Calculated properties

Q: What does TPSS give for NbSi2O6 (space group P-31m)?
A: The density of states within about 0.2 eV of the Fermi energy is 0.611 states/eV per atom.

Task: estimate the DFT-r2SCAN result for monoclinic NaNiO2 ((001) biaxial strain, ε = +1.5%).
Answer: d_max from Na to its first coordination shell 2.355 Å and εzz (z normal to the (001) plane) -0.890 %

Task: estimate the DFT-r2SCAN result for Rb2CuNiCl6 (space group P-3m1) ((0001) biaxial strain, ε = -1%).
Answer: εzz (z normal to the (0001) plane) 0.312 %

Task: estimate the AM05 result for Mn2RhSe4 (space group C2/m) (↑↑ spin arrangement).
Answer: net magnetization 0.91 μB/atom

Q: What does DFT-r2SCAN give for Ca2MnZnO2SeS (space group P3m1)?
A: The average volume per atom is 18.5 Å³/atom.

Q: What does DSH give for C10Br8 (space group P21/c)?
A: The theoretical E_gap is 3.82 eV.

Task: estimate the optB86b-vdW result for InMnVCl6 (space group P312).
Answer: net magnetization 0.78 μB/atom

Q: What does DFT-r2SCAN give for Sr2Au2PAs (space group P-6m2) (+2.4% uniaxial strain along [11-20], other dimensions held)?
A: The ΔE vs. the undeformed cell is 6.199 meV atom⁻¹ and the uniaxial stress σ (positive in tension) is 3.438 GPa.

Task: estimate the DFT-r2SCAN result for Rh7Al (space group Fm-3m) ((001) biaxial strain, ε = -1.5%).
Answer: ρ 11.50 g cm⁻³, average nearest-neighbor distance ⟨dNN⟩ 2.645 Å, shortest Rh–X distance (X in the first shell) 2.645 Å, d_max from Rh to its first coordination shell 2.686 Å and εzz (z normal to the (001) plane) 1.493 %

Task: estimate the DFT-r2SCAN result for Rh3NiGa2 (space group P-3m1).
Answer: a-axis lattice constant 4.208 Å, unit-cell edge length c 5.156 Å, ρ 10.64 g cm⁻³ and average nearest-neighbor distance ⟨dNN⟩ 2.543 Å

Task: estimate the GLLB-SC result for ordered MgSe0.5S0.5 (space group P-4m2) (under uniaxial strain of -1% in the [100] direction).
Answer: theoretical minimum vertical band gap 5.325 eV

Q: What does r2SCAN+D3(BJ) give for ordered MoVS0.5Te3.5 (space group P3m1)?
A: The average volume per atom is 24.5 Å³/atom.

Q: What does DFT-r2SCAN give for AlAsO4 (space group P1) (remark: doubtful)?
A: The reciprocal of the direction-averaged inverse hole effective mass is 5.117 m₀.

Q: What does DFT-r2SCAN give for ZnGeP2 (space group Pmm2)?
A: The theoretical E_gap is 0.45 eV.
In the lab, ZnGeP2 (chalcopyrite, I-42d) shows a band gap of 2.2 eV (0 K, direct).

Task: estimate the DFT-HSE06 result for Si4CSn3 (space group Pmm2) ((001) biaxial strain, ε = +2%).
Answer: theoretical E_gap 0.00 eV

Task: estimate the PET-OMat-S (machine-learned potential) result for NpGa6 (space group P4/mmm).
Answer: max. Γ phonon freq. (computed cell) 358.6 1/cm

Q: What does PBEsol+SOC give for CeAsSb (space group P4/nmm) (keeping the UAsSb lattice) (remark: doubtful: the average over energy may be far from the value at the Fermi level itself, and can even change the other way)?
A: The density of states within about 0.4 eV of the Fermi energy is 1.293 states/eV per atom.

Q: What does DFT-HSE06 give for Cs2PdHg2Cl8 (space group C2/m) (keeping the Rb2PdHg2Cl8 lattice)?
A: The theoretical E_gap is 3.53 eV.

Task: estimate the MACE-MPA-0 (machine-learned potential) result for ScCd3AlO6 (space group R3m).
Answer: lowest zone-center optical phonon frequency (negative if imaginary) 27.50 1/cm

Q: What does SevenNet-0 (machine-learned potential) give for MgGeO3 (space group R3) (R3 site ordering, fraction of unlike pairs = 62%)?
A: The average volume per atom is 10.1 Å³/atom.
As measured, MgGeO3 (C2/c) has a volume of 10.88 Å³/atom (293 K, diffraction).

Q: What does HSE06+D3(BJ) give for SbSe2 (space group P-3m1) (remark: doubtful: it includes the strain energy of another functional's geometry)?
A: The total-energy difference E − E_C2/m is 84.66 meV atom⁻¹.

Q: What does DFT-r2SCAN give for HfGe2 (space group Cmcm) (+3% uniaxial strain along [100])?
A: The d_max from Hf to its first coordination shell is 3.145 Å and the avg. transverse strain εT is -0.839 %.

Q: What does rSCAN give for La2Te2HF (space group P-6m2)?
A: The ΔEf is -2.28 eV per atom.

Task: estimate the r2SCAN+rVV10 result for Al2Bi2Se5 (space group P-3m1) (keeping the In2Bi2Se5 lattice).
Answer: density of states within about 0.2 eV of the Fermi energy 0.260 states/eV per atom

Task: estimate the DFT-PBEsol result for Ag2CrS2F (space group P-3m1) (↑↑ spin arrangement).
Answer: a-axis lattice constant 3.495 Å, unit-cell edge length c 8.906 Å, ρ 6.183 g cm⁻³ and average nearest-neighbor distance ⟨dNN⟩ 2.439 Å

Task: estimate the DFT (LDA) result for HfSe2 (space group R-3m).
Answer: Voigt–Reuss–Hill shear modulus 17.14 GPa, E_VRH 44.71 GPa, c11 120.9 GPa, c12 24.20 GPa and c13 12.48 GPa

Task: estimate the SevenNet-0 (machine-learned potential) result for Nb5W4Co (space group P4/mmm) (+3% biaxial strain in (100), no Poisson relaxation) (remark: not the ground state).
Answer: ΔE vs. the undeformed cell 41.84 meV atom⁻¹ and mean in-plane stress σ∥ (positive = tensile) 12.39 GPa

Q: What does r2SCAN-L give for BaSrCu3O5 (space group C2/m) (C2/m site ordering, fraction of unlike pairs = 80%) (remark: doubtful: it includes the strain energy of another functional's geometry)?
A: The E − E(Amm2 ordering) is -2.877 meV atom⁻¹.

Q: What does rVV10 give for Bi2Te3-type In2Te3?
A: The density of states within about 0.2 eV of the Fermi energy is 0.309 states/eV per atom and the total-energy difference E − E_F-43m is -1.70 meV atom⁻¹.

Task: estimate the PET-OMAD-S (machine-learned potential) result for V2Ta3Nb2C7 (space group R3m) (+0.8% uniaxial strain along [0001]).
Answer: average volume per atom 10.4 Å³/atom

Task: estimate the DFT-PBEsol result for Mn5ZnGa4 (space group P4/mmm).
Answer: average volume per atom 12.7 Å³/atom

Task: estimate the PET-OMat-S (machine-learned potential) result for Sc4SnSe3 (space group Cmmm).
Answer: ΔEf -1.33 eV per atom